Within GGA-PBEsol, InGa2Sb2As [P3m1] (-0.5% biaxial strain in the (11-20) plane) is found to have a lattice constant a of 4.304 Å, a lattice constant c of 10.58 Å, a density of 5.578 g/cm³, a mean distance to the nearest neighbour of 2.609 Å, a shortest distance from In to its first shell of neighbours of 2.622 Å and a longest distance from In to its first shell of neighbours of 2.736 Å.

Within GGA-PBE, In₄P₂AsSb [R3m, No. 160] is found to have a lattice constant a of 4.370 Å, a lattice constant c of 42.99 Å, a density of 5.030 g/cm³ and a mean distance to the nearest neighbour of 2.633 Å.

Within GGA-PBEsol, magnesium tin nitride [P3m1, No. 156] (pressure: 4 GPa) is found to have a lattice constant a of 3.389 Å, a lattice constant c of 5.476 Å, a density of 5.215 g/cm³, a mean distance to the nearest neighbour of 2.029 Å, a shortest distance from Mg to its first shell of neighbours of 2.040 Å and a longest distance from Mg to its first shell of neighbours of 2.108 Å.

TiSiS₂ [Pmm2, No. 25] (uniaxial strain ε = +1.5% along [100]) was studied in PBE+D3(BJ), where its lattice constant a equals 3.310 Å, its lattice constant b equals 3.306 Å, its lattice constant c equals 6.042 Å, its density equals 3.518 g/cm³, its mean distance to the nearest neighbour equals 2.449 Å and its shortest distance from Ti to its first shell of neighbours equals 2.500 Å.

Experimentally, Li2CO3 (C2/c) has a = 8.361, b = 4.977, c = 6.196 Å (298 K, neutron powder diffraction, on the paper's own axes). Experimentally, unstrained Li2CO3 (monoclinic, C2/c) has a density of 2.111 g/cm³. Within GGA-PBE, monoclinic dilithium carbonate ((100) biaxial strain, ε = -2.25%) is found to have a lattice constant a of 8.434 Å, a lattice constant b of 4.903 Å, a lattice constant c of 6.177 Å, a density of 2.087 g/cm³, a mean distance to the nearest neighbour of 1.493 Å and a shortest distance from Li to its first shell of neighbours of 1.889 Å.

Within GGA-PBE, Sn₃HfO₈ [Cmmm, No. 65] ((001) biaxial strain, ε = -1.5%) is found to have a lattice constant a of 6.734 Å, a lattice constant b of 6.754 Å, a lattice constant c of 6.553 Å, a density of 7.385 g/cm³, a mean distance to the nearest neighbour of 2.064 Å and a shortest distance from Sn to its first shell of neighbours of 2.062 Å.

TiSiO4 [P2] (-0.5% biaxial strain in the (001) plane) was studied in GGA-PBEsol, where its lattice constant a equals 5.786 Å, its lattice constant b equals 5.302 Å, its lattice constant c equals 9.248 Å, its density equals 2.457 g/cm³, its mean distance to the nearest neighbour equals 1.676 Å and its shortest distance from O to its first shell of neighbours equals 1.626 Å.

TiSn2S2Se4 [P3m1] was studied in rev-vdW-DF2, where its lattice constant a equals 3.701 Å, its lattice constant c equals 18.01 Å, its density equals 5.171 g/cm³ and its mean distance to the nearest neighbour equals 2.632 Å.

Measurements on Bi2S3 (bismuthinite, Pnma) find a density of 6.81 g/cm³ (calculated from cell, X-ray). Bi2S3 [R-3m] was studied in PBE+D3(BJ), where its lattice constant a equals 4.012 Å, its lattice constant c equals 27.39 Å, its density equals 6.708 g/cm³ and its mean distance to the nearest neighbour equals 2.778 Å.

Cd₂Ag₄CS₂ [P4/mmm, No. 123] (pressure: 1.5 GPa) was studied in GGA-PBE, where its lattice constant a equals 4.618 Å, its lattice constant c equals 7.494 Å, its density equals 7.611 g/cm³, its mean distance to the nearest neighbour equals 2.491 Å and its mean distance from the Ag site to its first shell of neighbours equals 2.963 Å.

Within GGA-PBEsol, CdMgSSe [R3m, No. 160] (uniaxial strain ε = +2.4% along [0001]) is found to have a lattice constant a of 4.134 Å, a lattice constant c of 20.76 Å, a density of 4.017 g/cm³, a mean distance to the nearest neighbour of 2.507 Å, a shortest distance from S to its first shell of neighbours of 2.461 Å and a longest distance from S to its first shell of neighbours of 2.547 Å.

Nb₂AsP [Pc, No. 7] ((001) biaxial strain, ε = -1.5%) was studied in GGA-PBEsol, where its lattice constant a equals 4.711 Å, its lattice constant b equals 9.412 Å, its lattice constant c equals 6.271 Å, its density equals 7.521 g/cm³, its mean distance to the nearest neighbour equals 2.509 Å and its shortest distance from As to its first shell of neighbours equals 2.543 Å.